Simulation summary

DFT-LDA run on MnAl (Pm-3m, #221), +2% biaxial strain in the (111) plane, other dimensions held finished: calculated bandgap = 0.00 eV
HSE12s run on Sr2AlO4 (I4/mmm, #139) finished: min. optical phonon freq. at Γ (imag. as negative) = 129.9 cm-1
r2SCAN meta-GGA run on ZrGa2 (P6/mmm, #191), +4.5% shear strain between [0001] and [11-20] (remark: doubtful) finished: average vF = 4.697 10⁵ m/s
DFT (PBEsol) run on Cd4Al2PNO4 (Cm, #8) finished: cell volume per atom = 15.2 Å^3/atom
HISS run on V2Mn (I4/mmm, #139), -1.5% biaxial strain in the (110) plane finished: cell volume per atom = 11.7 Å^3/atom
r2SCAN meta-GGA run on MgMoSe4 (P2/c) finished: cell volume per atom = 23.6 Å^3/atom
WC run on In3NAs2 (P3m1, #156), +2% biaxial strain in the (10-10) plane finished: calculated bandgap = 0.00 eV
r2SCAN+D3(BJ) run on γ-InSe, -2.4% uniaxial strain along [11-20], other dimensions held finished: E_strain = 4.034 meV/atom, σ_uniaxial (tensile > 0) = -1.828 GPa
vdW-DF-C09 run on 1T-NbSe2 (P-3m1), +5.4% shear strain between [11-20] and [0001] finished: min. optical phonon freq. at Γ (imag. as negative) = 144.7 cm-1
DFT-LDA run on IrCu2Al4 (Cmmm, #65) finished: cell volume per atom = 13.9 Å^3/atom
DFT (PBEsol) run on La2YGe (P4/mmm, #123) finished: bulk modulus K = 53 GPa
DFT (PBEsol) run on VIr3 (Pm-3m), at 9 GPa finished: min. optical phonon freq. at Γ (imag. as negative) = 132.0 cm-1
r2SCAN meta-GGA run on Ga9NAs8 (P31m, #157), +2.4% biaxial strain in the (10-10) plane, other dimensions held finished: E_strain = 13.66 meV/atom, mean in-plane normal stress in the tension-positive convention = 4.115 GPa
LAK run on rock-salt TiN, +2% biaxial strain in the (111) plane finished: cell volume per atom = 10.0 Å^3/atom [observed: unstrained TiN (Fm-3m): volume 9.51 Å³/atom (diffraction)]
HSE06 hybrid DFT run on GaAl3AsBi3 (P3m1), on the lattice of GaAl3AsSb3 finished: calculated bandgap = 0.00 eV
HISS run on SrCuSeF (P4/nmm), +1% uniaxial strain along [110] finished: calculated Eg (direct) = 2.937 eV, E_strain = 0.369 meV/atom, σ_uniaxial (tensile > 0) = 0.641 GPa [observed: SrCuSeF (P4/nmm): band gap 2.8 eV (film, UV-vis-NIR optical transmission)]
HSE06 hybrid DFT run on KAg2 (Imma, #74), on the lattice of KIn2 (remark: without LO-TO splitting) finished: highest Γ-point phonon frequency = 105 cm-1
MACE-MPA-0 (machine-learned potential) run on CuAlSn2O6 (R3, #146) (remark: without LO-TO splitting) finished: highest Γ-point phonon frequency = 612 cm-1
r2SCAN+SOC run on L12 VPt3 finished: mean density of states in a window of roughly ±0.2 eV centred on EF = 0.937 states/eV per atom, highest spin moment of any atom = 1.681 μB, magnitude of the largest atomic orbital magnetic moment = 0.051 μB [observed: VPt3 (phase not stated): ordered moment 1 μB (for V, 1.7 K, atomically ordered)]
PET-MAD-S 1.6 (machine-learned potential) run on HfZr5N6 (P-6m2, #187) (remark: without LO-TO splitting) finished: highest Γ-point phonon frequency = 635 cm-1
DFT (PBEsol) run on ZrMo4VN6 (R3, #146) finished: enthalpy of formation = -0.76 eV atom⁻¹
SevenNet-0 (machine-learned potential) run on MgCu2SnSe4 (I-4, #82) finished: enthalpy of formation = -0.52 eV atom⁻¹
SG4 run on MgHg3Te4 (P-43m) finished: cell volume per atom = 34.2 Å^3/atom
r2SCAN meta-GGA run on HgZn2CdSSe3 (Cm, #8), -1.5% biaxial strain in the (001) plane finished: min. optical phonon freq. at Γ (imag. as negative) = 21.78 cm-1